Simulation summary

Task: estimate the WC result for TaNb3As2N2 (Pmm2).
Answer: computed band gap 0.0 eV

Task: estimate the DFT-PBE result for rhombohedral ordered GaSb0.5As0.5 (R3m, no. 160).
Answer: formation energy -0.2 eV/atom

Q: What does PET-OMat-S (machine-learned potential) give for monoclinic ReMn2Cu3Al6 (C2/m, no. 12)?
A: The volume is 14 Å³/atom.

Q: What does PET-MAD-S 1.6 (machine-learned potential) give for trigonal Al3P2As (P3m1, no. 156)?
A: The shear modulus (Hill average) is 44.79 GPa, the Young's modulus (Hill average) is 112.2 GPa, the elastic constant C11 is 143.7 GPa, the elastic constant C12 is 45.63 GPa, the elastic constant C13 is 36.32 GPa and the elastic constant C33 is 154.5 GPa.

Q: What does r²SCAN+SOC give for tetragonal rutile SnO2 ((110) plane strained biaxially by +2%, remaining dimensions unchanged)?
A: The energy relative to the unstrained cell is 16.44 meV/atom and the mean in-plane stress, positive in tension is 10.35 GPa.

Task: estimate the DFT-PBE result for stannite-type CuZn2InSe4 (at a pressure of 1 GPa).
Answer: volume 24 Å³/atom

Task: estimate the DFT-PBE result for rhombohedral ordered Mg0.4Cd0.6Se0.2Te0.8 (R3m, no. 160).
Answer: electron effective mass 0.10 m_e

Q: What does PBE0@PBE give for orthorhombic Ta2O5 (Cmmm, no. 65) (+1.5% [010] uniaxial strain, lateral dimensions fixed)?
A: The computed band gap is 4.7 eV.
In the lab, unstrained Ta2O5 (phase not stated) shows a band gap of 3.9 eV.

Q: What does AM05 give for monoclinic ordered CdS0.75Te0.25 (Cm, no. 8)?
A: The electron effective mass is 0.10 m_e.

Task: estimate the PET-OMAD-S (machine-learned potential) result for scheelite-type AgReO4 ((100) plane strained biaxially by +3.6%, remaining dimensions unchanged).
Answer: energy relative to the unstrained cell 10.37 meV/atom and mean in-plane stress, positive in tension 3.057 GPa

Q: What does DFT-PBE give for monoclinic In10GaSn (C2, no. 5)?
A: The density of states within about 0.4 eV of the Fermi level is 0.469 states/eV per atom.

Q: What does DFT-PBE give for monoclinic PdNi3 (C2/m, no. 12) (under uniaxial strain of +0.8% in the [001] direction)?
A: The density of states within about 0.2 eV of the Fermi level is 1.671 states/eV per atom, the spin polarisation near the Fermi level is -78.78 %, the largest spin moment on one atom is 0.734 μB, the energy relative to the unstrained cell is 0.289 meV/atom and the uniaxial stress, positive in tension is 1.008 GPa.

Q: What does PET-OMat-S (machine-learned potential) give for trigonal ordered In1.5Ga1.5N2Sb (P3m1, no. 156)?
A: The formation energy is 0.0 eV/atom.

Task: estimate the DFT (LDA) result for SnSSe (P-3m1).
Answer: shear modulus (Hill average) 23.31 GPa, Young's modulus (Hill average) 58.54 GPa, elastic constant C11 126.2 GPa, elastic constant C12 35.23 GPa and elastic constant C13 21.19 GPa

Task: estimate the MS2 result for monoclinic MnBr2 (C2/m, no. 12) (+1.6% (001) biaxial strain).
Answer: largest spin moment on one atom 4.486 μB
In the lab, unstrained MnBr2 (CdI2 type, P-3m1) shows an ordered moment of 5 μB (for Mn).

Q: What does DFT-PBEsol give for orthorhombic TaWN2 (Pmm2, no. 25) (+0.75% (001) biaxial strain)?
A: The computed band gap is 0.0 eV.

Task: estimate the r²SCAN+rVV10 result for Li2NiCl4 (Cmmm).
Answer: largest spin moment on one atom 1.591 μB

Task: estimate the PET-OMat-S (machine-learned potential) result for rhombohedral SrCu2Ga (R-3m, no. 166).
Answer: volume 21 Å³/atom
When it is measured, the volume is 20.96 Å³/atom (diffraction).

Q: What does PET-MAD-S 1.6 (machine-learned potential) give for monoclinic Hf2Ti2CN3 (Cm, no. 8)?
A: The bulk modulus is 236 GPa.

Task: estimate the DFT-r2SCAN result for rhombohedral ZrSn3S8 (R-3m, no. 166) ((0001) plane strained biaxially by +1.5%, remaining dimensions unchanged).
Answer: hole mass (harmonic mean over directions) 1.025 m_e, energy relative to the unstrained cell 3.593 meV/atom and mean in-plane stress, positive in tension 1.550 GPa

Task: estimate the rSCAN result for rhombohedral InAlNSb (R3m, no. 160).
Answer: density of states within about 0.2 eV of the Fermi level 0.201 states/eV per atom and mean Fermi velocity 4.415 10⁵ m/s

Q: What does DFT-PBEsol give for tetragonal Na2CaOF2 (P4/mmm, no. 123) (-1% (001) biaxial strain)?
A: The strain normal to the (001) plane is 0.349 %.

Task: estimate the PBE+D3(BJ) result for hexagonal ordered AlSe0.5S0.5 (P-6m2, no. 187).
Answer: static dielectric constant 8

Task: estimate the DFT-PBEsol result for rhombohedral ordered HgS0.2Se0.8 (R3m, no. 160) (under uniaxial strain of +1% in the [0001] direction).
Answer: volume 28 Å³/atom

Q: What does SevenNet-l3i5 (machine-learned potential) give for monoclinic PdAu3 (C2/m, no. 12) ((100) plane strained biaxially by +2.4%, remaining dimensions unchanged)?
A: The energy relative to the unstrained cell is 16.89 meV/atom and the mean in-plane stress, positive in tension is 5.989 GPa.

Task: estimate the WC result for tetragonal NiAg2Al3 (P4/mmm, no. 123) (-1.5% (001) biaxial strain).
Answer: density of states within about 0.2 eV of the Fermi level 0.314 states/eV per atom

Q: What does MACE-MPA-0 (machine-learned potential) give for pyrite-type PdSe2 (-1.5% (111) biaxial strain)?
A: The energy relative to the unstrained cell is 3.077 meV/atom and the mean in-plane stress, positive in tension is -1.652 GPa.

Task: estimate the DFT-HSE06 result for monoclinic CuAlSb4O12 (P2/m, no. 10).
Answer: magnetic moment 0.0 μB/atom

Q: What does rVV10 give for tetragonal PbZrO3 (P4mm, no. 99)?
A: The mean distance to the nearest neighbour is 2.169 Å, the lattice constant a is 4.183 Å and the mean distance from the Zr site to its first shell of neighbours is 2.003 Å.

Task: estimate the PET-OMat-S (machine-learned potential) result for SiO2 (P6422) (+1.5% uniaxial strain along [1-100]).
Answer: energy relative to the unstrained cell 1.272 meV/atom and uniaxial stress, positive in tension 1.943 GPa

Q: What does DFT-PBE give for hexagonal WC (P63mc, no. 186)?
A: The density of states within about 0.2 eV of the Fermi level is 0.471 states/eV per atom.

Q: What does DFT-PBE give for a sheet of NbMoSe2Te2 (-3% biaxial strain in its plane) (remark: doubtful)?
A: The work function is 5.0 eV.